Simulation summary

With r2SCAN, we obtain for the (110) face of AgHfO(PO4) (space group C2/c, no. 15) (terminated by Ag (out of AgP), with O, P (out of AgP) and O beneath, from the bulk band edges) a VBM depth below vacuum of 6.31 eV.
With HSE06, we obtain for the (010) face of NbS4 (space group C2/c, no. 15) (S-terminated, with 2 S beneath, from the bulk band edges) a VBM depth below vacuum of 4.93 eV.
Calculations on the (01-12) face of alpha-ferric oxide (O-terminated, with Fe beneath, from the bulk band edges) with HSE06 yield a VBM depth below vacuum of 6.93 eV. In the lab, Fe2O3 (hematite (alpha, corundum type), R-3c) shows an ionisation energy of 6.6 eV (film, photoelectron spectroscopy).
Calculations on the (100) face of TlGaTe2 (thallium gallium telluride) (space group I4/mcm, no. 140) (Te-terminated, with TlGa beneath, from the bulk band edges) with HSE06 yield a VBM depth below vacuum of 5.47 eV.
Calculations on the (221) face of CuWO4 (copper tungstate) (space group P-1, no. 2) (terminated by 2 O, with CuO beneath, from the bulk band edges) with HSE06 yield a VBM depth below vacuum of 8.68 eV.
Calculations on the (100) surface of HgAl2S4 (space group I-4) (ending in half a plane of S over half a plane of S and HgAl2, from the bulk band edges) with HSE06 yield a VBM depth below vacuum of 7.92 eV.
Calculations on the (10-11) surface of Na2Mn3Cl8 (space group R-3m) (ending in half a plane of Cl over Mn, from the bulk band edges) with HSE06 yield a VBM depth below vacuum of 7.71 eV.
Calculations on the (111) face of TiSi2-type RuAl2 (Al-terminated, with Al and Ru beneath, from the bulk band edges) with r2SCAN yield a VBM depth below vacuum of 3.78 eV.
Calculations on the (10-116) surface of Zn4Se3S (space group R3m) (ending in Zn4Se3S over Zn4Se3S, from the bulk band edges) with HSE06 yield a VBM depth below vacuum of 6.29 eV.
With r2SCAN, we obtain for the (10-2) surface of CaP4 (space group P21/c) (ending in P over P and Ca, from the bulk band edges) a VBM depth below vacuum of 4.23 eV.
With r2SCAN, we obtain for the (110) face of MgAl4O7 (space group C2/c, no. 15) (O-terminated, with Al beneath, from the bulk band edges) a VBM depth below vacuum of 7.18 eV.
Calculations on the (311) face of half-Heusler TaCoSn (Sn-terminated, with Ta beneath, from the bulk band edges) with r2SCAN yield a VBM depth below vacuum of 4.89 eV.